DFT results

According to r²SCAN+U, cubic Ga4LaMn3O12 in #204 has a largest atom-resolved magnetic moment of 3.37 μ_B, a spontaneous magnetization of 0.00 T and an energy gain of the FM state over the most stable alternative spin configuration of -15 meV per magnetic atom. According to DFT-r2SCAN, Bi3RuTa12O36 in P1 (remark: the magnetic order is undecided) has a largest atom-resolved magnetic moment of 3.37 μ_B, a spontaneous magnetization of 0.09 T and an energy gain of the FM state over the most stable alternative spin configuration of -1 meV per magnetic atom. At the DFT-r2SCAN level, cubic EuH6PrRu in #216 (remark: 4f moments left out; the magnetic order is undecided) shows a largest atom-resolved magnetic moment of 6.73 μ_B, a spontaneous magnetization of 0.85 T, a spin polarization ratio at the Fermi energy (absolute value) of 30 % and an energy gain of the FM state over the most stable alternative spin configuration of 7 meV per magnetic atom. According to DFT-r2SCAN, tetragonal FeTi4 in #87 has a largest atom-resolved magnetic moment of 1.13 μ_B, a spontaneous magnetization of 0.11 T, a spin polarization ratio at the Fermi energy (absolute value) of 0.00 % and an energy gain of the FM state over the most stable alternative spin configuration of 8 meV per magnetic atom. According to DFT-r2SCAN, rhombohedral C2NbTi2 in #166 has a largest atom-resolved magnetic moment of 0.16 μ_B, a spontaneous magnetization of 0.13 T, a spin polarization ratio at the Fermi energy (absolute value) of 1 % and an energy gain of the FM state over the most stable alternative spin configuration of 11 meV per magnetic atom. At the DFT-r2SCAN level, monoclinic FeHf3Si3 in #12 shows a largest atom-resolved magnetic moment of 1.46 μ_B, a spontaneous magnetization of 0.00 T, a spin polarization ratio at the Fermi energy (absolute value) of 0.00 % and an energy gain of the FM state over the most stable alternative spin configuration of -35 meV per magnetic atom. At the r²SCAN+U level, monoclinic CuNi8O16Zn7 in #12 shows a largest atom-resolved magnetic moment of 1.69 μ_B and a spontaneous magnetization of 0.00 T. At the DFT-r2SCAN level, triclinic Ca7CuF48Nb8 in #2 (remark: the magnetic order is undecided) shows a largest atom-resolved magnetic moment of 0.46 μ_B, a spontaneous magnetization of 0.07 T, a spin polarization ratio at the Fermi energy (absolute value) of 100 % and an energy gain of the FM state over the most stable alternative spin configuration of 1 meV per magnetic atom. At the DFT-HSE06 level, pyrochlore Mn2O7Sc2 shows a largest atom-resolved magnetic moment of 2.63 μ_B, a spontaneous magnetization of 0.64 T and an energy gain of the FM state over the most stable alternative spin configuration of 6 meV per magnetic atom. At the r²SCAN+U+rVV10 level, monoclinic FeS6Ta2 in #12 (remark: the magnetic order is undecided) shows a largest atom-resolved magnetic moment of 3.49 μ_B and a spontaneous magnetization of 0.00 T. According to DFT-r2SCAN, tetragonal AgFe3Pt4 in #123 has a largest atom-resolved magnetic moment of 3.33 μ_B, a spontaneous magnetization of 1.11 T, a spin polarization ratio at the Fermi energy (absolute value) of 52 % and an energy gain of the FM state over the most stable alternative spin configuration of 5 meV per magnetic atom. According to DFT-r2SCAN, La3Mn4Sn4 in Immm has a largest atom-resolved magnetic moment of 4.05 μ_B, a spontaneous magnetization of 0.00 T, a spin polarization ratio at the Fermi energy (absolute value) of 0.00 % and an energy gain of the FM state over the most stable alternative spin configuration of -109 meV per magnetic atom. According to r²SCAN+rVV10, triclinic Ag8CrHg7Sb8Se16 in #1 (remark: the magnetic order is undecided) has a largest atom-resolved magnetic moment of 3.42 μ_B, a spontaneous magnetization of 0.04 T and an energy gain of the FM state over the most stable alternative spin configuration of 1 meV per magnetic atom. At the r²SCAN+U level, orthorhombic MgNiO4Si in #74 shows a largest atom-resolved magnetic moment of 1.69 μ_B, a spontaneous magnetization of 0.00 T and an energy gain of the FM state over the most stable alternative spin configuration of -7 meV per magnetic atom. According to DFT-r2SCAN, hexagonal Sb3Sn3Ti10 in #189 has a largest atom-resolved magnetic moment of 0.43 μ_B, a spontaneous magnetization of 0.09 T, a spin polarization ratio at the Fermi energy (absolute value) of 1 % and an energy gain of the FM state over the most stable alternative spin configuration of 11 meV per magnetic atom. At the r²SCAN+rVV10 level, hexagonal AgSn3Ti5 in #193 (remark: the magnetic order is undecided) shows a largest atom-resolved magnetic moment of 0.59 μ_B, a spontaneous magnetization of 0.15 T, a spin polarization ratio at the Fermi energy (absolute value) of 3 % and an energy gain of the FM state over the most stable alternative spin configuration of 2 meV per magnetic atom. At the DFT-r2SCAN level, hexagonal Si3Yb5 in #193 (remark: the magnetic order is undecided) shows a largest atom-resolved magnetic moment of 0.35 μ_B, a spontaneous magnetization of 0.08 T, a spin polarization ratio at the Fermi energy (absolute value) of 73 % and an energy gain of the FM state over the most stable alternative spin configuration of -2 meV per magnetic atom. At the DFT-r2SCAN level, tetragonal Si2Ti2V in #127 (remark: the magnetic order is undecided) shows a largest atom-resolved magnetic moment of 0.59 μ_B, a spontaneous magnetization of 0.00 T, a spin polarization ratio at the Fermi energy (absolute value) of 0.00 % and an energy gain of the FM state over the most stable alternative spin configuration of -3 meV per magnetic atom. At the r²SCAN+rVV10 level, monoclinic MnTa2Te6 in #12 (remark: the magnetic order is undecided) shows a largest atom-resolved magnetic moment of 3.51 μ_B, a spontaneous magnetization of 0.00 T, a spin polarization ratio at the Fermi energy (absolute value) of 0.00 % and an energy gain of the FM state over the most stable alternative spin configuration of -2 meV per magnetic atom. According to DFT-r2SCAN, cubic Co6SiY12 in #204 has a largest atom-resolved magnetic moment of 0.95 μ_B, a spontaneous magnetization of 0.01 T, a spin polarization ratio at the Fermi energy (absolute value) of 5 % and an energy gain of the FM state over the most stable alternative spin configuration of 11 meV per magnetic atom. At the r²SCAN+rVV10 level, orthorhombic AlCrMgS4 in #74 shows a largest atom-resolved magnetic moment of 2.77 μ_B, a spontaneous magnetization of 0.00 T and an energy gain of the FM state over the most stable alternative spin configuration of -7 meV per magnetic atom. At the DFT-r2SCAN level, tetragonal GdRu2Si2 in #139 (remark: the magnetic order is undecided) shows a largest atom-resolved magnetic moment of 7.10 μ_B, a spontaneous magnetization of 1.00 T, a spin polarization ratio at the Fermi energy (absolute value) of 13 % and an energy gain of the FM state over the most stable alternative spin configuration of 3 meV per magnetic atom. Experimentally, it has an ordered moment of 6.98 μB (tetragonal ThCr2Si2-type, for Gd, 5 K, neutron powder diffraction) and a saturation moment per atom of 1.4 μB (ThCr2Si2-type tetragonal, forced ferromagnetic, single crystal, 5 K, magnetization). At the r²SCAN+U level, copper molybdate-III shows a largest atom-resolved magnetic moment of 0.72 μ_B, a spontaneous magnetization of 0.00 T and an energy gain of the FM state over the most stable alternative spin configuration of -12 meV per magnetic atom. According to DFT-r2SCAN, tetragonal FeMn6N2Sn in #123 has a largest atom-resolved magnetic moment of 3.17 μ_B, a spontaneous magnetization of 1.56 T, a spin polarization ratio at the Fermi energy (absolute value) of 6 % and an energy gain of the FM state over the most stable alternative spin configuration of -28 meV per magnetic atom.